Simulation summary

Experimentally, undoped ZnSe (F-43m) has a band gap of 2.6 eV (0 K). MS2 predicts that C on the Se site (C(Se)) in zincblende zinc monoselenide (25% C substitution) has a calculated widest band gap in the vicinity of the Fermi level of 1.813 eV and a calculated energy gap between occupied and unoccupied states of 0.000 eV.

mBJ gives C substituting for N (site 2 of 3) in GaAl5N5P (space group R3) (1 in 10) a calculated widest band gap in the vicinity of the Fermi level of 2.700 eV and a calculated energy gap between occupied and unoccupied states of 0.000 eV.

SOGGA11-X gives C4F2O2Tl (space group P-1, no. 2) a calculated widest band gap in the vicinity of the Fermi level of 6.021 eV and a calculated energy gap between occupied and unoccupied states of 6.021 eV.

r2SCANh predicts that a neutral Ne interstitial (Ne(i)) in magnesium metavanadate (MgV2O6) (space group C2/m, no. 12) (simulation box of 54 atoms) has a calculated widest band gap in the vicinity of the Fermi level of 3.827 eV and a calculated energy gap between occupied and unoccupied states of 3.827 eV.

Experiment gives undoped Mo2RuSe4 (Chevrel phase, R-3) a band gap of 1.3 eV. DFT-HSE06 gives Te on the Se site (Te(Se)) (site 4 of 4) in molybdenum ruthenium selenide Mo2RuSe4 (space group P-1, no. 2) (substituted fraction x = 1/16) a calculated widest band gap in the vicinity of the Fermi level of 0.925 eV and a calculated energy gap between occupied and unoccupied states of 0.925 eV.

DFT-HSE06 gives Cd substituting for Cu in Ag3CuF8 (space group R-3m) (1 in 4) a calculated widest band gap in the vicinity of the Fermi level of 0.569 eV, a calculated energy gap between occupied and unoccupied states of 0.148 eV, a net spin magnetisation per cell of 3 Bohr magnetons and a largest local spin magnetic moment μ_spin of 1.240 Bohr magnetons.

revM06 gives Br on the Cl site (Br(Cl)) in ClNaO2 (space group C2/c, no. 15) (substituted fraction x = 1/6) a calculated widest band gap in the vicinity of the Fermi level of 6.185 eV and a calculated energy gap between occupied and unoccupied states of 6.185 eV.

M06-2X predicts that Ga on the In site (Ga(In)) in indium bismuth oxide InBiO4 (space group P2/c, no. 13) (substituted fraction x = 1/4) (remark: doubtful) has a calculated widest band gap in the vicinity of the Fermi level of 4.274 eV.

TASK predicts that In substituting for Mg (site 2 of 4) in Mg4Cd4Se5Te3 (space group Pm) (1 in 8) has a calculated widest band gap in the vicinity of the Fermi level of 0.979 eV and a calculated energy gap between occupied and unoccupied states of 0.000 eV.

In the lab, undoped SrS (Fm-3m) shows a band gap of 4.1 eV. r2SCAN+D3(BJ)-ATM gives a neutral Sr vacancy in rock-salt SrS (space group Fm-3m) (32-atom cell) (remark: doubtful: the moment doesn't fit the electron count, so bands are partly filled on this k-mesh) a calculated widest band gap in the vicinity of the Fermi level of 3.011 eV and a calculated energy gap between occupied and unoccupied states of 0.000 eV.

Experimentally, Ta2O5 (Amm2) has a band gap of 4.0 eV (powder, diffuse reflectance). AK13 gives ditantalum pentoxide (Ta2O5) (space group Pmmn, no. 59) a calculated widest band gap in the vicinity of the Fermi level of 3.011 eV and a calculated energy gap between occupied and unoccupied states of 3.011 eV.

DD-r2SCANH predicts that a neutral I-on-Br antisite in Au2BrI (space group Cmme) (32-atom cell) has a calculated widest band gap in the vicinity of the Fermi level of 2.637 eV and a calculated energy gap between occupied and unoccupied states of 2.637 eV.

DD-RSH-CAM predicts that CuO7Rb4Si2 (space group P-1, no. 2) has a calculated widest band gap in the vicinity of the Fermi level of 6.827 eV, a calculated energy gap between occupied and unoccupied states of 6.827 eV and a largest local spin magnetic moment μ_spin of 0.837 Bohr magnetons.

DFT-HSE06 gives a neutral missing Sc atom (V(Sc)) (site 2 of 5) in yttrium scandium aluminum nitride YSc5AlN7 (space group Cm, no. 8) (simulation box of 28 atoms) (remark: doubtful: the moment doesn't fit the electron count, so bands are partly filled on this k-mesh) a calculated widest band gap in the vicinity of the Fermi level of 0.672 eV, a calculated energy gap between occupied and unoccupied states of 0.000 eV, a net spin magnetisation per cell of 2.25 Bohr magnetons and a largest local spin magnetic moment μ_spin of 0.482 Bohr magnetons.

Experiment gives Cu2ZnGeS4 (I-4) a band gap of 2.25 eV (single crystal, spectroscopic ellipsometry at room temperature). RS-DDH predicts that kesterite CZGeS has a calculated widest band gap in the vicinity of the Fermi level of 1.634 eV and a calculated energy gap between occupied and unoccupied states of 1.634 eV.

DFT-HSE06 gives Al2As4In5Sb3 (space group Cm, no. 8) a calculated widest band gap in the vicinity of the Fermi level of 0.454 eV and a calculated energy gap between occupied and unoccupied states of 0.454 eV.

r2SCAN0 predicts that a neutral I-on-Br antisite in Sr2H2BrI (space group P4mm) (24-atom cell) has a calculated widest band gap in the vicinity of the Fermi level of 5.376 eV and a calculated energy gap between occupied and unoccupied states of 5.376 eV.

MS-B86bl predicts that CsZn4P3 (space group P4/mmm) has a calculated widest band gap in the vicinity of the Fermi level of 0.200 eV and a calculated energy gap between occupied and unoccupied states of 0.200 eV.

Experiment gives Zn2SiO4 (willemite, R-3) a band gap of 5.4 eV. DFT-HSE06 gives Zn2SiO4-V (space group Imma) a calculated widest band gap in the vicinity of the Fermi level of 4.188 eV and a calculated energy gap between occupied and unoccupied states of 4.188 eV.

r2SCAN+D3(BJ)-ATM gives the zinc aluminum tin nitride Zn3Al2Sn3N8 (space group P-4, no. 81) a calculated widest band gap in the vicinity of the Fermi level of 1.017 eV and a calculated energy gap between occupied and unoccupied states of 1.017 eV.

Experimentally, V2O5 (Pmmn) has a band gap of 2.2 eV. DFT-HSE06 gives B-V2O5 (space group C2/c) a calculated widest band gap in the vicinity of the Fermi level of 2.779 eV and a calculated energy gap between occupied and unoccupied states of 2.779 eV.

TM predicts that sodium tetrabromogallate (NaGaBr4) (space group Pnma, no. 62) has a calculated widest band gap in the vicinity of the Fermi level of 3.801 eV and a calculated energy gap between occupied and unoccupied states of 3.801 eV.

DFT-HSE06 gives H2MnAsO5 (space group C2/c) (remark: not the ground state) a calculated widest band gap in the vicinity of the Fermi level of 3.345 eV, a calculated energy gap between occupied and unoccupied states of 3.345 eV and a largest local spin magnetic moment μ_spin of 3.487 Bohr magnetons.

vdW-DF2 predicts that neutral Cd on the Sn site (Cd(Sn)) in ordered Cd1.5Zn0.5SnO4 (space group Imm2, no. 44) (simulation box of 28 atoms) has a calculated widest band gap in the vicinity of the Fermi level of 0.528 eV and a calculated energy gap between occupied and unoccupied states of 0.000 eV.

DFT-HSE06 predicts that the calcium tin selenide Ca3SnSe4 (space group Cmmm, no. 65) has a calculated widest band gap in the vicinity of the Fermi level of 2.444 eV and a calculated energy gap between occupied and unoccupied states of 2.444 eV.

In experiments on VCl3 (R-3), the band gap is 2.08 eV (film, 1 layer, 4.3 K, scanning tunnelling spectroscopy). B3LYP predicts that a neutral Cu interstitial (Cu(i)) in vanadium trichloride (VCl3) (space group P-31m, no. 162) (simulation box of 24 atoms) (remark: doubtful) has a calculated widest band gap in the vicinity of the Fermi level of 1.499 eV.

DFT-HSE06 predicts that P on the Sn site (P(Sn)) in intermetallic Nb2FePtSn2 (space group Fdd2, no. 43) (substituted fraction x = 1/8) has a calculated widest band gap in the vicinity of the Fermi level of 0.985 eV and a calculated energy gap between occupied and unoccupied states of 0.000 eV.

evGW0@r2SCAN gives ordered InSe0.75S0.25 (space group Pm, no. 6) a calculated widest band gap in the vicinity of the Fermi level of 1.444 eV and a calculated energy gap between occupied and unoccupied states of 1.444 eV.

DFT-HSE06 gives neutral Bi on the Sc site (Bi(Sc)) in scandium bismuth oxide ScBiO3 (space group R-3, no. 148) (simulation box of 30 atoms) a calculated widest band gap in the vicinity of the Fermi level of 3.635 eV and a calculated energy gap between occupied and unoccupied states of 3.635 eV.

As measured, undoped Lu2Si2O7 (C2/m) has an optical gap of 7.15 eV (10 K, exciton peak in synchrotron VUV luminescence excitation). mBEEF predicts that Rh on the Lu site (Rh(Lu)) in thortveitite-type lutetium disilicate (substituted fraction x = 1/6) has a calculated widest band gap in the vicinity of the Fermi level of 2.750 eV and a calculated energy gap between occupied and unoccupied states of 2.750 eV.

SCAN0 predicts that ordered Ge0.3125Si0.6875 (space group Cm, no. 8) has a calculated widest band gap in the vicinity of the Fermi level of 1.892 eV and a calculated energy gap between occupied and unoccupied states of 1.892 eV.

HSE12 predicts that neutral Sb on the In site (Sb(In)) (site 3 of 8) in ordered InP0.75As0.125Sb0.125 (space group Pm, no. 6) (simulation box of 32 atoms) has a calculated widest band gap in the vicinity of the Fermi level of 0.413 eV and a calculated energy gap between occupied and unoccupied states of 0.413 eV.